{"formula": "zincblende indium nitride", "case": "(001) biaxial strain, ε = -3%", "experiment": "unstrained InN (P63mc): volume = 15.39 Å³/atom (diffraction)", "xc": "PET-OMat-S (machine-learned potential)", "volume [Å³/atom]": 15.7}
{"formula": "AgInSSe", "sg": "No. 156", "xc": "PBE+D3(BJ)", "mean Fermi velocity [10⁵ m/s]": 2.280}